DFT results

DFT-r2SCAN predicts that Al4 Cu7 Ga1 (space group #2) has an a-axis lattice constant of 4.643 Å, a b lattice parameter of 5.182 Å, a lattice constant c of 6.504 Å, a density of 6.776 g/cc, a ⟨d$_{NN}$⟩ of 2.530 Å and a shortest interatomic distance d$_{min}$ of 2.500 Å.
DFT-r2SCAN predicts that Cd1 Hg2 S1 Te2 (space group #5) has an a-axis lattice constant of 7.669 Å, a b lattice parameter of 4.757 Å and a lattice constant c of 10.23 Å.
DFT-r2SCAN predicts that Au5Ag6Cu (space group Immm) has an a-axis lattice constant of 4.012 Å, a b lattice parameter of 8.329 Å and a lattice constant c of 12.15 Å.
Measurements on K1 Sb1 Zn1 (P63/mmc) find a = 4.54, c = 10.5 Å (diffraction). DFT-HSE06 predicts that K1 Sb1 Zn1 (space group #194) has an a-axis lattice constant of 4.548 Å, a lattice constant c of 10.66 Å, a density of 3.937 g/cc, a ⟨d$_{NN}$⟩ of 2.997 Å and a shortest interatomic distance d$_{min}$ of 2.626 Å.
DFT-r2SCAN gives Ag3 Cu1 La4 (space group #123) an a-axis lattice constant of 3.761 Å, a lattice constant c of 15.18 Å, a density of 7.290 g/cc, a ⟨d$_{NN}$⟩ of 3.245 Å and a shortest interatomic distance d$_{min}$ of 3.172 Å.
DFT-r2SCAN gives C4 Hf1 Mo1 Zr2 (space group #2) an a-axis lattice constant of 3.247 Å, a b lattice parameter of 5.615 Å and a lattice constant c of 5.630 Å.
As measured, NiGe (Pnma) has a = 5.381, b = 3.428, c = 5.811 Å (diffraction, on the paper's own axes). DFT-r2SCAN gives orthorhombic NiGe (space group Pnma) an a-axis lattice constant of 5.326 Å, a b lattice parameter of 3.433 Å, a lattice constant c of 5.807 Å, a density of 8.213 g/cc, a ⟨d$_{NN}$⟩ of 2.324 Å and a shortest interatomic distance d$_{min}$ of 2.324 Å.
DFT-r2SCAN predicts that the Mo$_{Nb}$ defect (site 1 of 2) in Nb3 Ni5 Sb5 (space group #1) (1/6 substitution) has an a-axis lattice constant of 5.932 Å, a b lattice parameter of 7.148 Å, a lattice constant c of 7.195 Å, an average distance from the dopant site to its 4 nearest neighbors of 2.441 Å and a lattice volume change on a per-atom basis of -0.602 %.
DFT-r2SCAN predicts that Ga3 P1 Sb2 (space group #146) has an a-axis lattice constant of 7.203 Å and a lattice constant c of 20.61 Å.
DFT-PBEsol gives Bi2 Li3 Sc1 (space group #12) an a-axis lattice constant of 7.867 Å, a b lattice parameter of 4.546 Å, a lattice constant c of 6.861 Å, a density of 6.548 g/cc, a ⟨d$_{NN}$⟩ of 2.800 Å and an average bond length from Li to its 7 closest atoms of 2.837 Å.
DFT-r2SCAN predicts that the Ba$_{Sr}$ defect in Pd1 Sn3 Sr1 (space group #107) (1/5 substitution) has an a-axis lattice constant of 4.841 Å, a lattice constant c of 11.32 Å, an average distance from the dopant site to its 17 nearest neighbors of 3.732 Å and a lattice volume change on a per-atom basis of 0.717 %.
DFT-r2SCAN gives In3 Ni5 (space group #65) an a-axis lattice constant of 6.947 Å, a b lattice parameter of 8.019 Å, a lattice constant c of 3.994 Å, a density of 9.522 g/cc, a ⟨d$_{NN}$⟩ of 2.597 Å and an average bond length from In to its 12 closest atoms of 2.727 Å.
DFT-r2SCAN gives PdAu3Cu3Sn5 (space group Cm) an a-axis lattice constant of 12.77 Å, a b lattice parameter of 4.230 Å and a lattice constant c of 8.919 Å.
HSE06+D3 gives Cl1 Sb1 Se1 (space group #166) an a-axis lattice constant of 3.986 Å, a lattice constant c of 37.62 Å, a density of 4.546 g/cc, a ⟨d$_{NN}$⟩ of 2.790 Å and a mean interlayer spacing ⟨d⟩ of 6.271 Å.
DFT-r2SCAN gives Ir1 Ta1 Zn2 (space group #216) an a-axis lattice constant of 6.182 Å, a density of 14.17 g/cc, a ⟨d$_{NN}$⟩ of 2.677 Å and a shortest interatomic distance d$_{min}$ of 2.677 Å.
DFT-PBEsol predicts that the Re$_{Pt}$ defect (4-fold site) in diplatinum silicide (space group #157) (1/18 substitution) has an a-axis lattice constant of 6.418 Å, a lattice constant c of 3.605 Å, an average distance from the dopant site to its 4 nearest neighbors of 2.411 Å and a lattice volume change on a per-atom basis of 0.364 %.
DFT-r2SCAN gives S substituting for P (site 3 of 4) in Ga2Al3P4Sb (space group Imm2) (1 in 12) an a-axis lattice constant of 3.957 Å, a b lattice parameter of 3.983 Å, a lattice constant c of 27.89 Å, an average distance from the dopant site to its 4 nearest neighbors of 2.464 Å and a lattice volume change on a per-atom basis of -0.084 %.
DFT-r2SCAN predicts that Cu substituting for Ni in VNiP (space group P-62m) (1 in 9) has an a-axis lattice constant of 5.828 Å, a lattice constant c of 3.528 Å, an average distance from the dopant site to its 12 nearest neighbors of 2.538 Å and a lattice volume change on a per-atom basis of 0.516 %.
DFT-r2SCAN predicts that the Ti$_{Ta}$ defect in Ga1 Mn2 Ta1 (space group #225) (1/8 substitution) (remark: doubtful) has an a-axis lattice constant of 6.144 Å, an average distance from the dopant site to its 8 nearest neighbors of 2.661 Å and a lattice volume change on a per-atom basis of -0.314 %.
DFT-r2SCAN predicts that Ti4V2C3N3 (space group P3m1) has an a-axis lattice constant of 2.987 Å and a lattice constant c of 14.63 Å.
DFT-r2SCAN predicts that the P$_{S}$ defect (next to 1 Mg and 3 Mn) in Cr1 Mg2 Mn3 S8 (space group #166) (1/16 substitution) has an a-axis lattice constant of 7.242 Å, a lattice constant c of 17.82 Å, an average distance from the dopant site to its 4 nearest neighbors of 2.436 Å and a lattice volume change on a per-atom basis of -0.280 %.
DFT-r2SCAN predicts that TaNb2C2 (space group R-3m) has an a-axis lattice constant of 3.152 Å and a lattice constant c of 22.46 Å.
DFT-r2SCAN predicts that the S$_{B}$ defect in B2 Rh3 Y1 (space group #191) (1/12 substitution) has an a-axis lattice constant of 5.388 Å, a lattice constant c of 3.185 Å, an average distance from the dopant site to its 6 nearest neighbors of 2.411 Å and a lattice volume change on a per-atom basis of 2.050 %.
DFT-HSE06 gives N3 Sr3 V1 (space group #63) an a-axis lattice constant of 8.869 Å, a b lattice parameter of 10.84 Å and a lattice constant c of 5.399 Å.